Calculated properties

Experimentally, unstrained MoFe2B4 (Immm) has a volume of 8.47 Å³/atom (diffraction). When MoFe₂B₄ (space group Immm) (+0.75% strain applied along the [001] axis) is calculated with MACE-MPA-0 (machine-learned potential), the volume is 8.2 Å³/atom.
When W₄Mo₃ (space group C2/m) (+0.75% strain applied along the [001] axis) is calculated with PBEsol, the volume is 15.6 Å³/atom.